Calculated properties

Crystal & Symmetry & System & Functional & Remark & Result & experiment \\
\hline
CuSnO2 & - & sheet & DFT (PBEsol) & - & density of electronic states g(E) within roughly 0.2 eV on either side of the Fermi level 0.234 states/eV per atom & - \\
Co5Pd3Si2Ge2 & Pmm2, orthorhombic & - & DFT (PBE) & - & atomic volume 13 Å3/atom & - \\
CdAl2Se2Te2 & C2, monoclinic & - & DFT (PBEsol) & without LO-TO splitting & maximum zone-center phonon frequency (no LO-TO splitting) 354 cm-1 & - \\
VNb2WC4 & Pmm2, orthorhombic & - & MACE-MPA-0 (machine-learned potential) & without LO-TO splitting & maximum zone-center phonon frequency (no LO-TO splitting) 590 cm-1 & - \\
Sr2TiRuO6 & P4/mmm, tetragonal & pressure: 10 GPa & DFT (PBE) & - & largest on-site spin moment 0.441 μB & - \\
stannic sulfide (SnS2) & - & sheet & HSE06 hybrid DFT & - & calculated direct gap Eg,dir 2.105 eV & - \\
CdInAlO4 & R3m, rhombohedral & +1% [11-20] uniaxial strain & DFT (PBEsol) & doubtful: the differences between the cells may be largely numerical noise or rounding & directional harmonic mean hole mass ⟨1/mh*⟩⁻¹ 2.691 m_0 & - \\
Y4GaN5 & R3m, rhombohedral & - & DFT (PBEsol) & - & CBM effective mass 0.22 m_0 & - \\
graphite (carbon) & P6_3/mmc, hexagonal & under biaxial strain of -0.5% in the (0001) plane & r2SCAN+rVV10 & - & total energy per atom referenced to zero strain 1.888 meV per atom; ⟨σ∥⟩ (tension positive) -6.622 GPa & - \\
siderite (FeCO3) & R-3c & spins alternating (10-10) planes & rVV10 & doubtful: it includes the strain energy of another functional's geometry & relative energy vs. the run started from ferromagnetic order -53.88 meV per Fe atom & - \\
HfTi2NbSi4 & Pmmm, orthorhombic & +2.4% biaxial (001) strain at constant perpendicular cell length & r2SCAN meta-GGA & - & average nearest-neighbor distance ⟨dNN⟩ 2.650 Å; shortest Nb–neighbor distance in the first coordination shell 2.635 Å; first-shell Nb bond distance (max.) 2.968 Å & - \\
KNbO3 & P4mm & +2.25% biaxial strain in the (001) plane & DFT-LDA & without LO-TO splitting & maximum zone-center phonon frequency (no LO-TO splitting) 527 cm-1 & unstrained KNbO3 (orthorhombic perovskite, Amm2): highest zone-centre phonon 600 cm⁻¹ (ceramic, 300 K, Raman) \\
InAl2BP4 & P3m1, trigonal & +1.5% uniaxial deformation along [0001], cell otherwise fixed & PET-OMAD-S (machine-learned potential) & - & total energy per atom referenced to zero strain 2.791 meV per atom; longitudinal stress in uniaxial tension (+) or compression (−) 3.030 GPa & - \\
La2FeTiO6 & P4/mmm, tetragonal & pressure: 3 GPa & DFT (PBE) & - & relative volume change -1.779 % & - \\
GaAlSb2 & P3m1 & +1.5% uniaxial strain along [11-20], other dimensions held & DFT (PBEsol) & - & calculated direct gap Eg,dir 0.159 eV & - \\
Au3AsSe4 & I-42m & - & PET-OMat-S (machine-learned potential) & - & atomic volume 26 Å3/atom & - \\
ordered Ga0.5Al0.5N & P4/mmm, tetragonal & lattice parameters set to ScAlN2 values & PET-OMat-S (machine-learned potential) & - & elastic stiffness constant C44 201.9 GPa & - \\
RuNi2Cu & R3m, rhombohedral & lattice parameters set to CoNi2Cu values & DFT (PBEsol) & - & average nearest-neighbor distance ⟨dNN⟩ 2.422 Å; mean distance between the ruthenium site and the 12 closest atoms 2.496 Å & - \\
VRh2Sn & I4/mmm, tetragonal & under biaxial strain of +1% in the (001) plane & r2SCAN meta-GGA & - & magnetic moment 0.5 μB/atom & - \\
MgZn2S3 & P3m1, trigonal & under biaxial strain of +2% in the (0001) plane & PET-OMAD-S+D3(BJ) (machine-learned potential) & - & atomic volume 20 Å3/atom & - \\
Sb3Al3N2As4 & P3m1, trigonal & - & revPBE+D3(BJ) & - & atomic volume 21 Å3/atom & - \\
Ag2ZnSnS4 & I-42m & - & r2SCAN meta-GGA & - & bulk modulus 62 GPa & - \\
SnReS2Se2 & P3m1, trigonal & - & rev-vdW-DF2 & doubtful: it includes the strain energy of another functional's geometry & formation enthalpy -0.1 eV per atom & - \\
wurtzite GaAs & P63mc & +2.4% uniaxial strain along [11-20] & GFN1-xTB (tight binding) & without LO-TO splitting & maximum zone-center phonon frequency (no LO-TO splitting) 213 cm-1 & GaAs (P63mc): highest zone-centre phonon 267 cm⁻¹ (nanostructure, Raman scattering at room temperature) \\
PbGe3 & P-4m2, tetragonal & - & DFT-LDA & - & atomic volume 25 Å3/atom & - \\
Ga6AlP3As4 & R3m, rhombohedral & - & PET-OMat-S (machine-learned potential) & - & bulk modulus 66 GPa & - \\
Sc2CS & P3m1, trigonal & - & PET-OMAD-S (machine-learned potential) & - & lowest zone-centre optic mode frequency (negative when imaginary) 79.82 cm-1 & - \\
aluminium nitride (AlN) & F-43m, cubic & - & PET-MAD-S 1.6+D3(BJ) (machine-learned potential) & - & atomic volume 10 Å3/atom & AlN (P63mc): volume 10.43 Å³/atom (diffraction) \\
wurtzite InN & P63mc & - & PBEsol+D3(BJ) & - & atomic volume 15 Å3/atom & volume 15.39 Å³/atom (diffraction) \\
hafnium(IV) silicate (HfSiO4) & F-43m, cubic & - & DFT (PBE) & - & calculated E_gap 4.8 eV & HfSiO4 (amorphous): band gap 6.0 eV \\
33R-carborundum & R3m, rhombohedral & - & PBEsol+D3(BJ) & - & calculated E_gap 1.9 eV & band gap 3.0 eV (33R) \\
Pt4Na7Sb & R3, rhombohedral & - & DFT (PBEsol) & doubtful & a 9.446 Å; c-axis length 11.96 Å & - \\